1. Nb3Al2(100) slab in P4/mbm, 17.4 Å film: HSE12s (remark: doubtful: it includes the strain energy of another functional's geometry) surface energy per unit area 2.80 J m⁻²
2. AgCuS in Pnma: hybrid DFT (HSE06) (remark: doubtful) calculated band-gap energy 1.20 eV [experiment: AgCuS (room-temperature orthorhombic (beta), Cmc21): band gap = 0.9 eV (optical diffuse reflectance)]
3. Mg5PtZn4 in P4/mmm, Al substituting for Mg (next to 6 Mg and 8 Zn), 1 in 20: DFT (r2SCAN) substitution energy E_sub 0.25 eV
4. triclinic Mg2V2O7, substitutional arsenic impurity at the oxygen site (site 2 of 7), 3.57% As: LAK net spin magnetic moment per cell 3 Bohr magnetons, max. atomic spin moment ms 1.000 Bohr magnetons
5. La2Ti13Se12 in P1, close pair: DFT (PBEsol) (remark: doubtful: the reference from which the result counts may be unsound) E(pair) − E(isolated defects) 0.050 eV
6. BaBi2O4 in C2/m, sheet, 2 layers: r²SCAN+D3(BJ) E_vac − E_VBM 4.87 eV
7. RbFeGaF6 in P312, neutral native rubidium interstitial, 27-atom cell: DFT (r2SCAN) net spin magnetic moment per cell 11.07 Bohr magnetons, max. atomic spin moment ms 3.442 Bohr magnetons
8. SrRhCoSi2 in I-4m2, neutral cobalt-site vacancy, 25-atom cell: AM05 electronic DOS in a window of about ±0.4 eV centered on the Fermi energy 0.454 states/eV per atom
9. GaPSSe3 in P1: B1WC calculated largest spacing between adjacent energy levels near the Fermi level 2.705 eV, calculated gap between the highest occupied and lowest unoccupied levels 2.705 eV
10. K4Ta3BiO12 in Im-3m, neutral oxygen-site vacancy (next to 2 Ta), 40-atom cell, from the pure elements: DFT (r2SCAN) (remark: doubtful: the cell's symmetry or starting geometry may have kept it from a lower structure) formation energy E_f 3.99 eV
11. ThPt2Si2 in Fmmm: MS0 electronic DOS in a window of about ±0.4 eV centered on the Fermi energy 0.504 states/eV per atom
12. Y2LuScO6 in P-6m2: SCAN+rVV10 CBM effective mass 0.92 m₀
13. Ta3Au in P4/mmm: DFT (r2SCAN) volume 17.8 Å³/atom [experiment: Ta3Au (Pm-3n): volume = 17.78 Å³/atom (diffraction)]
14. IrCoAl2(110) slab in P4/mmm, 10.3 Å film: DFT (PBEsol) vacuum work function 5.04 eV
15. Nb2CoSi2 in C2/m, (010) surface, 5.5 Å film: HSE12s vacuum work function 4.54 eV
16. Cu4TiTe4 in I-42m, substitutional bismuth impurity at the tellurium site, 1 in 16: r²SCAN+rVV10 (remark: doubtful) net spin magnetic moment per cell 0.333 Bohr magnetons, max. atomic spin moment ms 0.152 Bohr magnetons
17. TaMoS2Se2, substitutional iodine impurity at the sulfur site (next to 2 Mo and 1 Ta) in a sheet, 1 in 12: PET-OMAD-S (machine-learned potential) substitution energy E_sub 0.52 eV
18. delafossite YCuO2 in R-3m, substitutional silicon impurity at the oxygen site, 12.5% Si: TASK (remark: doubtful) calculated largest spacing between adjacent energy levels near the Fermi level 0.836 eV [experiment: undoped YCuO2 (phase not stated): optical gap = 3.5 eV]
19. Ta2RuPt in C2/m: DFT (r2SCAN) calculated band-gap energy 0.00 eV
20. ordered Cd0.5Zn0.5O in Cm, substitutional gallium impurity at the cadmium site (site 4 of 4), 1 in 8: DFT (PBEsol) substitution energy E_sub -1.97 eV
21. Co3Ni8 in C2/m: DFT (PBEsol) heat of formation 0.00 eV per atom
22. Mg3TiRh4(10-10) slab in R-3m, 6.3 Å film: DFT (r2SCAN) vacuum work function 4.09 eV
23. GeSc2Te4(100) slab in I-4m2, 14.6 Å film: hybrid DFT (HSE06) calculated lowest direct bandgap 1.145 eV
24. Ga5AlN3As3(10-10) slab in P31m, 5.3 Å film: DFT (PBEsol) surface energy per unit area 0.36 J m⁻²